Simulation summary

According to r2SCAN, Bi2Eu3 (P-3m1, No. 164) has an average volume per atom of 37.6 Å3/atom.

At the MACE-MPA-0 (machine-learned potential) level, CHfNTi (I-4m2, No. 119) shows a C44 of 180.8 GPa, a polycrystalline Poisson's ratio ν (Hill average) of 0.212, a longitudinal sound velocity v_l (polycrystalline) of 7.482 km s⁻¹, a transverse wave speed c_T in a polycrystalline solid of 4.523 km s⁻¹ and an elastic-constant Debye temperature T_D of 668.4 K. Measurements on CHfNTi (alloy, Fm-3m) find a Poisson's ratio of 0.21 (sound velocity).

According to r2SCAN, Ca3Mg2Cu2As4 (P-3m1) (remark: without LO-TO splitting) has a maximum zone-center phonon frequency (no LO-TO splitting) of 306 cm^-1.

According to r2SCAN+SOC, C2Mo3 (R-3c, No. 167) has a formation energy of -0.11 eV per atom. When C2Mo3 (phase not stated) is measured, the formation enthalpy is -64 kJ/mol.

According to PET-MAD-S 1.6 (machine-learned potential), HfZr4 (Immm, No. 71) (+2% biaxial strain in the (010) plane) has an energy relative to the unstrained structure of 10.81 meV/atom and a mean biaxial stress (tension positive) of 3.622 GPa.

According to PET-OMAD-S (machine-learned potential), Al5P4As (I-4m2) has a C44 of 53.99 GPa, a polycrystalline Poisson's ratio ν (Hill average) of 0.279, a theoretical Vickers hardness (H_v, empirical model) of 6.239 GPa, a longitudinal sound velocity v_l (polycrystalline) of 7.133 km s⁻¹, a transverse wave speed c_T in a polycrystalline solid of 3.950 km s⁻¹ and an elastic-constant Debye temperature T_D of 475.4 K.

According to PBEsol, NbO7Sn2Ta (Cm, No. 8) (+3% uniaxial strain along [001]) (remark: without LO-TO splitting) has a maximum zone-center phonon frequency (no LO-TO splitting) of 817 cm^-1.

At the CAM-B3LYP level, N2SiZn (R3m, No. 160) (at 6 GPa) shows a computed lowest direct band-gap energy E_dir of 5.561 eV.

At the r2SCAN level, Ba3O9SnZr2 (P-3m1, No. 164) shows an average volume per atom of 14.6 Å3/atom.

According to PBEsol, In2NbTi (P4/mmm, No. 123) has a lowest optical-branch frequency at the BZ center (negative for an imaginary mode) of 134.2 cm^-1, a basal-plane resistivity due to electron-phonon scattering at room temperature of 17.36 μΩ·cm, a ρ_ph(300 K) along c of 18.23 μΩ·cm, a λ of 0.287 and a 300 K electron mean free path of 8.913 nm.

According to HSE06, MoN2Zn (P63/mmc, No. 194) has a computed bandgap of 0.99 eV.

At the HSE06 level, Al4Co (R-3m, No. 166) (remark: without LO-TO splitting) shows a maximum zone-center phonon frequency (no LO-TO splitting) of 353 cm^-1.

At the BEEF-vdW level, AgPt3 (P4/mmm, No. 123) shows an average volume per atom of 16.5 Å3/atom. When AgPt3 (Pm-3m) is measured, the volume is 14.83 Å³/atom (diffraction).

At the MACE-MPA-0 (machine-learned potential) level, IrLu (P63/mmc, No. 194) (remark: doubtful: it relaxed to a cell whose proportions differ from the given one's by over 8%) shows an average volume per atom of 21.7 Å3/atom. As measured, IrLu (Pm-3m) has a volume of 18.50 Å³/atom (diffraction).

According to HSE06+D3, InS3Si (P-31m, No. 162) (+1% biaxial strain in the (0001) plane, other dimensions held) has a lowest optical-branch frequency at the BZ center (negative for an imaginary mode) of 54.35 cm^-1.

At the BEEF-vdW level, N3NbTaV (P-6, No. 174) shows a formation energy of -1.00 eV per atom.

At the BLYP level, KLu2NbO6 (R3, No. 146) (remark: doubtful) shows an electron effective mass m* of 3.71 m_e.

According to r2SCAN, KRbSeTe (P3m1, No. 156) has an orientationally averaged effective hole mass (harmonic average) of 1.305 m_e.

According to PBEsol, CoMnSiZr (F-43m, No. 216) has an average volume per atom of 12.8 Å3/atom.

At the HSE06 level, Pb2Ru (I4/mcm, No. 140) shows a computed bandgap of 0.00 eV.

According to r2SCAN, PdAu7 (Fm-3m) has a λ of 0.150 and a 300 K electron mean free path of 35.43 nm.

At the rev-vdW-DF2 level, Nb2Ru3Y (P4/mmm, No. 123) shows a density of states within about 0.2 eV of the Fermi energy of 0.968 states/eV per atom.

According to r2SCAN+SOC, AlV2 (I4/mmm, No. 139) has a computed bandgap of 0.00 eV.

According to r2SCAN, CCoN2 (P63/mmc, No. 194) has a lowest optical-branch frequency at the BZ center (negative for an imaginary mode) of 75.58 cm^-1.

According to PET-MAD-S 1.6 (machine-learned potential), Cd4PbSeTe4 (I4/mmm, No. 139) (on the lattice of PbSn4SeTe4) (remark: without LO-TO splitting) has a maximum zone-center phonon frequency (no LO-TO splitting) of 107 cm^-1.

At the PBEsol level, Ba4P2FBr (P2/m) shows a lowest optical-branch frequency at the BZ center (negative for an imaginary mode) of -86.95 cm^-1.

According to HSE06, GaAl7N8 (Cmmm) (-2% biaxial strain in the (001) plane) has a computed bandgap of 5.08 eV.

At the LDA level, GeNi2Sr (P63/mmc, No. 194) shows a density of states within about 0.2 eV of the Fermi energy of 0.607 states/eV per atom.

At the HISS level, AlCuPd2 (Fmmm, No. 69) shows a density of states within about 0.4 eV of the Fermi energy of 0.203 states/eV per atom.

According to r2SCAN, NiAs-type MgO (P63/mmc, No. 194) (remark: without LO-TO splitting) has a maximum zone-center phonon frequency (no LO-TO splitting) of 625 cm^-1. As measured, MgO (rocksalt, Fm-3m) has a highest zone-centre phonon of 401 cm⁻¹ (powder, IR absorption).

According to HSE06, PtZn2Al (P4/mmm) has a computed bandgap of 0.00 eV.

At the PET-MAD-S 1.6 (machine-learned potential) level, K5LiO2Po (P4/mmm, No. 123) (remark: without LO-TO splitting) shows a maximum zone-center phonon frequency (no LO-TO splitting) of 807 cm^-1.